Calculated properties

Cd₄S₃Se (space group C2/m), (010)-oriented surface, thickness t = 9.6 Å by GGA-PBEsol -> surface energy γ 0.71 J/m^2
Hf6Te7Se5 (space group Pm) by GAM (remark: doubtful: it includes the strain energy of another functional's geometry) -> formation energy from the elements -0.53 eV/atom
TlRuOCl₄, freestanding sheet by optPBE-vdW -> DOS within ~0.4 eV of EF 0.446 states/eV per atom
Mg3SnSTe3 (space group Cm) by WC -> formation energy from the elements -0.82 eV/atom
copper germanium sulfide (space group Imm2) by MACE-MPA-0 (machine-learned potential) -> formation energy from the elements -0.33 eV/atom [experiment: Cu2GeS3 (Cc): formation enthalpy -213.7 kJ/mol (298 K, EMF with Cu4RbCl3I2 solid electrolyte)]
CaBa₈ (space group I4/mmm), (100)-oriented surface, thickness t = 12.8 Å by GGA-PBEsol -> calculated Eg 0.00 eV
Ga₂SeS (space group R3m), freestanding sheet, number of layers: 3 by PBE0@PBE -> calculated minimum direct energy gap 2.977 eV
In₃Se₄ (space group C2/m), (110)-oriented surface, thickness t = 3.8 Å by r²SCAN -> surface energy γ 0.24 J/m^2
SiGe (space group P21/m) by MS-B86bl -> calculated Eg 0.68 eV [experiment: Si0.5Ge0.5 (alloy, amorphous): optical gap 1.45 eV (film, hydrogenated a-Si,Ge:H, about 50 at.% Ge, glow discharge, Tauc plot)]
BaCaRh2Ge2 (space group P4mm), Si substituting for Ge (site 2 of 2), 1 in 8 by HSE06 -> DOS within ~0.4 eV of EF 0.392 states/eV per atom
barium metavanadate (space group C2/m), (010)-oriented surface, thickness t = 7.5 Å by HSE06 -> calculated Eg 4.58 eV
ScCaSe₂ (space group P4/nmm), neutral Se-site vacancy (V_{Se}) (next to 5 Ca and 1 Sc), 32 atoms per supercell, pure elements as reference by WC (remark: doubtful: it includes the strain energy of another functional's geometry) -> ΔEf 4.56 eV
GeSi₄ (space group I4₁/amd), (001)-oriented surface, H-capped slab of thickness 13.7 Å by GGA-PBEsol -> IP 4.81 eV
ZnPdF₆ (space group R3̄), (112̄0)-oriented surface, thickness t = 7.5 Å by r2SCAN+D3(BJ) -> conduction band minimum below the vacuum level 8.22 eV
Ga₂InTe₃ (space group Cm) by PET-OMat-S+D3(BJ) (machine-learned potential) -> polycrystalline shear modulus in the Voigt-Reuss-Hill approximation 13.60 GPa, Hill Young's modulus EH 34.14 GPa, ν (Hill average) 0.256
scheelite-type lutetium orthovanadate, (101)-oriented surface, thickness t = 9.0 Å by r2SCAN+D3(BJ)-ATM (remark: doubtful: it includes the strain energy of another functional's geometry) -> surface energy γ 1.26 J/m^2
Ni₃PdB₂ (space group Fmm2), neutral Pd-site vacancy (V_{Pd}), 36 atoms per supercell, pure elements as reference by MACE-MPA-0 (machine-learned potential) -> ΔEf 1.01 eV
ReCoSr₂O₆ (space group P2₁/c) by r²SCAN (remark: not the ground state) -> largest on-site spin moment 2.572 Bohr magnetons
NbTi₄HfN₆ (space group P3m1), Sn substitutional on Ti (Sn_{Ti}) (site 1 of 4), substitution level 1/16 by HSE06 -> DOS within ~0.4 eV of EF 0.334 states/eV per atom
Co₈Mn₃Si₅ (space group Pm3̄m), Ni substitutional on Mn (Ni_{Mn}), substitution level 1/6 by r²SCAN (remark: doubtful: the average over energy may be far from the value at the Fermi level itself, and can even change the other way) -> spin polarization near EF 68.96 %
Mg6In2N (space group Fm-3m), (111) surface, 20.4 Å film by r2SCAN+D3(BJ)-ATM+SOC -> calculated Eg 0.00 eV
AlGaNSb (space group Cc), O substitutional on N (O_{N}), substitution level 1/8 by LDA (remark: doubtful: it includes the strain energy of another functional's geometry) -> energy of substitution -1.73 eV
Sr2Rh3Sn (space group R-3m), Ba substituting for Sr, 1 in 8 by GGA-PBEsol -> energy of substitution 0.23 eV
Cu₄AgU (space group F4̄3m) by r²SCAN (remark: not the ground state; doubtful: the cell isn't fully relaxed) -> DOS within ~0.4 eV of EF 0.701 states/eV per atom, spin polarization near EF 36.54 %, largest on-site spin moment 2.196 Bohr magnetons
BiPbCsCl₆ (space group P312), (112̄0)-oriented surface, thickness t = 3.7 Å by PBEsol+D3(BJ) -> conduction band minimum below the vacuum level 3.62 eV
PbCsCl₂Br (space group P4/mbm), (101)-oriented surface, thickness t = 9.4 Å by r2SCAN+D3(BJ) -> conduction band minimum below the vacuum level 2.54 eV
Al₅Rh₂ (space group P6₃/mmc), Ti substitutional on Rh (Ti_{Rh}) (12-fold site), substitution level 1/8 by HSE12 -> DOS within ~0.4 eV of EF 0.226 states/eV per atom
W₃TaN₄ (space group P6̄m2) by r²SCAN -> formation energy from the elements -0.44 eV/atom
Ni₃Sb (space group Pm3̄m), (111)-oriented surface, thickness t = 8.5 Å by TM -> E_vac − EF 4.62 eV
Ni₂BaSi, thin film exposing the (100) face, about 10 Å thick, with calcium in place of the outermost barium by optPBE-vdW -> DOS within ~0.2 eV of EF 0.537 states/eV per atom
Ag₂ThNa₂Se₄ (space group C2/m) by HSE06 -> formation energy from the elements -1.18 eV/atom
Zr₃Al₂Zn₃N₈ (space group Cm), neutral Zr-site vacancy (V_{Zr}) (site 2 of 2), supercell of 32 atoms by r²SCAN -> net μ_spin per cell 4 Bohr magnetons, largest on-site spin moment 0.906 Bohr magnetons